At the BLYP level, In replacing Pd in tetragonal calcium palladium ruthenium germanide (CaPdRuGe2) (I-4m2, #119) (1 out of 5) shows a DOS near E_F (about ±0.4 eV) of 0.512 states/eV per atom.
At the HSE06 hybrid DFT level, a neutral Kr interstitial defect in trigonal Cs2PdTeO6 (P-3m1, #164) (30-atom supercell) shows a calculated largest gap near E_F of 3.652 eV and a calculated energy gap between occupied and unoccupied states of 3.652 eV.
At the HSE06 hybrid DFT level, a (0 1 0) slab of monoclinic intermetallic CaNi2In2 (C2/m, #12) (7.9 Å thick film) shows a DOS near E_F (about ±0.2 eV) of 0.464 states/eV per atom.
At the HSE06 hybrid DFT level, a neutral Hg antisite on the I site (site 4 of 5) in triclinic silver mercury iodide (AgHg2I5) (P1, #1) (32-atom supercell) shows a calculated largest gap near E_F of 1.334 eV and a calculated energy gap between occupied and unoccupied states of 0.000 eV.
At the rVV10 level, a two-dimensional structure of monoclinic magnesium nickel bromide (Mg2NiBr6) (C2/m, #12) (2-layer) shows an E_vac − E_VBM of 6.54 eV.
At the DFT (PBEsol) level, Ga replacing Fe (next to 6 Fe, 2 Ni and 4 Pt) in tetragonal intermetallic Fe3Pt2Ni3 (P4mm, #99) (1 out of 12) shows a substitutional energy of -0.76 eV.
At the r2SCAN+rVV10 level, As replacing N in rhombohedral Lu2C3N6 (R32, #155) (1 out of 18) shows a calculated largest gap near E_F of 2.887 eV and a calculated energy gap between occupied and unoccupied states of 2.887 eV.
Experiment gives VSi2 (P6422) a volume of 12.82 Å³/atom (diffraction). At the PET-OMat-S (machine-learned potential) level, C40 VSi2 shows a volume of 12.8 Å3/atom.
At the r2SCAN meta-GGA level, rhombohedral intermetallic Ta3FeCo7Sn (R3m, #160) (remark: doubtful: it includes the strain energy of another functional's geometry) shows an E_form of -0.04 eV/atom.
At the r2SCAN meta-GGA level, monoclinic scandium bismuth oxide (ScBiO4) (P2/c, #13) (remark: doubtful) shows a harmonic mean of the directional hole effective masses of 2.277 m_0.
According to rev-vdW-DF2, a (0 1 0) slab of monoclinic osmium bismuth selenide (OsBiSe) (P2_1/c, #14) (9.6 Å thick film) has a work function φ of 4.61 eV.
At the HSE06 hybrid DFT level, a (11-20) slab of trigonal cesium scandium cadmium bromide (CsScCdBr6) (P312, #149) (7.0 Å thick film) shows an E_vac − E_VBM of 7.85 eV.
At the MGGAC level, CuPtSb (F-43m) shows a calculated energy band gap of 0.00 eV.
According to PET-OMAD-S (machine-learned potential), ScPd4As2 (P42/mnm) has a volume of 16.3 Å3/atom.
According to r2SCAN meta-GGA, O substituting for S (site 1 of 3) in Ti3InS6 (P-3m1) (1 in 24) has a DOS near E_F (about ±0.4 eV) of 0.369 states/eV per atom.
According to optB88-vdW, a (001)-oriented film of intermetallic SrZn (thickness ≈ 12 Å, Cd substituted for the outermost Zn) has a work function φ of 1.99 eV.
According to MS0, F replacing O (next to 2 V) in melilite-type K2CoV2O7 (1 out of 14) has a net spin magnetic moment per cell of 5 μB and a largest on-site spin moment of 2.618 μB.
At the MS-B86bl level, tetragonal ordered Pt3Si0.75Ge0.25 (P-42m, #111) shows a DOS near E_F (about ±0.4 eV) of 0.400 states/eV per atom.
At the vdW-DF3-opt2 level, the (110) surface of Ca5Ga (P4/mmm) (7.9 Å film) shows a work function φ of 3.06 eV.
At the HSE06 hybrid DFT level, a (1 1 0) slab of tetragonal hafnium zirconium carbide (Hf2ZrC3) (I4/mmm, #139) (9.3 Å thick film) shows a calculated energy band gap of 0.00 eV.
According to r2SCAN+D3(BJ), Se replacing B in tetragonal CuBS2 (I-42d, #122) (1 out of 10) has a substitutional energy of 3.95 eV.
At the HSE03 level, a (1 1 0) slab of monoclinic tantalum sulfide (Ta2S3) (P2_1/m, #11) (11.4 Å thick film) (remark: doubtful: the gap is so narrow that the bands may be crossed or inverted) shows a calculated energy band gap of 0.09 eV.
At the DFT (PBEsol) level, a (1 1 0) slab of cubic LuPo (Fm-3m, #225) (6.5 Å thick film) (remark: doubtful) shows a DOS near E_F (about ±0.2 eV) of 0.813 states/eV per atom.
According to optB86b-vdW, a two-dimensional structure of rhombohedral Bi2SSe2 (R3m, #160) (2-layer) (remark: doubtful) has an E_vac − E_VBM of 6.40 eV.
At the r2SCAN meta-GGA level, a neutral H self-interstitial in rhombohedral CsHSe (R3m, #160) (36-atom supercell, elemental reference states) shows a formation energy of 1.31 eV.
According to PBEsol+D3(BJ)-ATM, a neutral Ir antisite on the Na site in cubic sodium radium iridium hydride (NaRaIrH6) (F-43m, #216) (36-atom supercell, elemental reference states) has a formation energy of 7.33 eV.
According to optB86b-vdW, rhombohedral ordered RuSi0.125Ge0.875 (R3, #146) (remark: doubtful: it includes the strain energy of another functional's geometry) has an E_form of -0.28 eV/atom.
At the DFT (PBEsol) level, Sn replacing Ti (site 1 of 2) in monoclinic Ti3C2O (C2/m, #12) (1 out of 18) shows a substitutional energy of 6.00 eV.
According to HSE06 hybrid DFT, a (0001) slab of rhombohedral intermetallic Sc4RhNi2 (R-3m, #166) (14.4 Å thick film) (remark: doubtful: it includes the strain energy of another functional's geometry) has a specific surface energy of 1.02 J/m^2.
At the SevenNet-0 (machine-learned potential) level, SrCaCu4O6 (Pmm2) shows a G_VRH of 28.31 GPa, an E_Hill of 75.46 GPa, a maximum phonon frequency at Γ (simulation cell) of 581.5 1/cm, a Poisson's ratio (Hill) of 0.333, a longitudinal sound velocity v_l (polycrystalline) of 4.743 km s⁻¹ and an isotropic aggregate V_S of 2.374 km s⁻¹.
According to MACE-MPA-0+D3(BJ) (machine-learned potential), orthorhombic indium aluminum oxide (InAlO3) (Pnma, #62) has an E_form of -2.50 eV/atom.
According to r2SCAN meta-GGA, the (11-20) surface of ZrInSeS (R3m) (5.4 Å film) has a specific surface energy of 0.54 J/m^2.